First-principles data

Q: What does DFT (PBEsol) give for AlNi2Pt (#119) (remark: without LO-TO splitting)?
A: The highest zone-center phonon frequency is 322 cm⁻¹.

Task: estimate the r2SCAN+D3(BJ) result for rhombohedral In2ZnS4 (biaxial ε∥ = +1%, (0001) plane).
Answer: volume 22.9 Å³ per atom
As measured, unstrained In2ZnS4 (R3m) has a volume of 22.65 Å³/atom (diffraction).

Q: What does DD-PBE0 give for InSbO4 (Cmcm) (on the lattice of InAsO4)?
A: The computed smallest direct gap is 3.676 eV.

Task: estimate the hybrid DFT (HSE06) result for InSrK2 (#123).
Answer: elastic constant C33 11.54 GPa, elastic constant C44 3.88 GPa, Poisson's ratio (Hill average) 0.311, longitudinal speed of sound in a polycrystal 2.338 km/s, transverse speed of sound in a polycrystal 1.225 km/s and elastic Debye temperature 109.8 K

Task: estimate the HSE12s result for Co2B (I4/mcm) (at 8 GPa) (remark: doubtful: it relaxed to a cell whose proportions differ from the given one's by over 8%; without LO-TO splitting).
Answer: highest zone-center phonon frequency 486 cm⁻¹

Q: What does BEEF-vdW give for Nb2W2Ta (#139)?
A: The volume is 17.3 Å³ per atom.

Q: What does hybrid DFT (HSE06) give for CoAgCuBr4 (#82) (remark: without LO-TO splitting)?
A: The highest zone-center phonon frequency is 232 cm⁻¹.

Q: What does DFT (PBEsol) give for CuAu-ordered AlGaN2 (#115) (external pressure of 3 GPa)?
A: The lowest optical phonon at the zone centre (negative if imaginary) is 252.0 cm⁻¹, the mean lattice thermal conductivity at 300 K is 145.5 W/(m K), the lattice thermal conductivity across the c axis at 300 K is 159.7 W/(m K), the lattice thermal conductivity along the c axis at 300 K is 117.3 W/(m K) and the mean lattice thermal conductivity at 300 K with a single isotope of each element is 156.5 W/(m K).

Task: estimate the hybrid DFT (HSE06) result for AgF (#139) (remark: doubtful).
Answer: computed smallest direct gap 2.602 eV
Measurements on AgF (Fm-3m) find a smallest direct gap of 4.63 eV (single crystal, direct transition at zone centre).

Q: What does HSE06+D3(BJ) give for alpha-Bi2Se3 (+2.4% uniaxial deformation along [11-20], cell otherwise fixed)?
A: The computed band gap is 0.57 eV.
As measured, unstrained Bi2Se3 (trigonal layered, R-3m) has a band gap of 0.2 eV (optical measurement).

Q: What does MACE-MPA-0 (machine-learned potential) give for BeMgCd2Se4 (P-42m)?
A: The formation energy is -0.78 eV per atom.

Q: What does DFT-LDA give for Cu8Ir (#139) (uniaxial strain ∥ [110]: +1.5%)?
A: The volume is 11.3 Å³ per atom.

Q: What does hybrid DFT (HSE06) give for Sc6Zn2O (#225) (in the Mg2Sc6O lattice)?
A: The lowest optical phonon at the zone centre (negative if imaginary) is -60.26 cm⁻¹.

Task: estimate the DFT (PBEsol) result for Al3NiCo2 (#12).
Answer: elastic Debye temperature 575.1 K

Q: What does r2SCAN+rVV10 give for KNaPb2Br6 (R3)?
A: The volume is 35.1 Å³ per atom.

Task: estimate the DFT (r2SCAN) result for ZnCd3S3Te (#156) (biaxial ε∥ = +3%, (0001) plane).
Answer: volume 27.0 Å³ per atom